MACE-MPA-0 (machine-learned potential) run on BaCdC2O6 (space group R-3m), on the lattice of BaMgC2O6 finished: incompressibility = 109 GPa
PET-MAD-S 1.6 (machine-learned potential) run on Al3B5Si (space group Amm2) finished: incompressibility = 161 GPa
PET-MAD-S 1.6 (machine-learned potential) run on Ga4PAs2Sb (space group Pm) finished: incompressibility = 62 GPa
GGA-PBE run on Al2CdTe4 (space group Fd-3m) finished: incompressibility = 47 GPa
MACE-MPA-0 (machine-learned potential) run on CaBa2As2 (space group Cmc21) finished: incompressibility = 29 GPa
GGA-PBE run on TiSiO4 (space group F-43m) finished: incompressibility = 111 GPa
GGA-PBE run on MgHgS2 (space group P3m1) finished: incompressibility = 53 GPa
GGA-PBEsol run on Hg3SeTe2 (space group Imm2) finished: incompressibility = 45 GPa
PET-OMat-S (machine-learned potential) run on NiPdCoFe (space group Pmmm) finished: incompressibility = 180 GPa
GGA-PBE run on Mg3SeTe2 (space group P3m1) finished: incompressibility = 37 GPa
PET-OMat-S (machine-learned potential) run on Na3Fe3PtO8 (space group R-3m) (remark: not the ground state) finished: incompressibility = 95 GPa
PET-OMat-S (machine-learned potential) run on half-Heusler PtScSb (space group F-43m) finished: incompressibility = 108 GPa
MACE-MPA-0+D3(BJ) (machine-learned potential) run on TaTiScO6 (space group P42nm) finished: incompressibility = 207 GPa
GGA-PBE run on AlGa2P3 (space group P3m1), at the lattice parameters of Ga2AlAs3 finished: incompressibility = 42 GPa
PET-OMAD-S (machine-learned potential) run on ZnSiN2 (zinc silicon nitride) (space group R3m) finished: incompressibility = 182 GPa
MACE-MPA-0 (machine-learned potential) run on W2CGe (space group P63/mmc) finished: incompressibility = 227 GPa
MACE-MPA-0 (machine-learned potential) run on Al2GaScO6 (space group P-3m1) finished: incompressibility = 193 GPa
GGA-PBEsol run on Pt2Th (space group Fd-3m), at the lattice parameters of ThIr2 (remark: doubtful: differences from other cells or methods may come from unequal k-meshes, smearings or other settings) finished: incompressibility = 239 GPa
PET-MAD-S 1.6 (machine-learned potential) run on Zn6SeTe5 (space group Cm) finished: incompressibility = 49 GPa
GGA-PBE run on NbN (niobium nitride) (space group I41md) finished: incompressibility = 313 GPa; vs experiment: NbN (hexagonal epsilon, P63/mmc): bulk modulus = 373 GPa (ceramic, 300 K, ultrasonic measurements)
PBE+D3(BJ) run on ReSTe (space group P63mc) finished: incompressibility = 59 GPa
PET-OMat-S (machine-learned potential) run on CdB2CGe (space group Pmn21) finished: incompressibility = 89 GPa
r²SCAN run on Zr2N2O (space group I4/mmm) finished: incompressibility = 157 GPa
MACE-MPA-0 (machine-learned potential) run on PrB6 (praseodymium hexaboride) (space group Pm-3m) finished: incompressibility = 198 GPa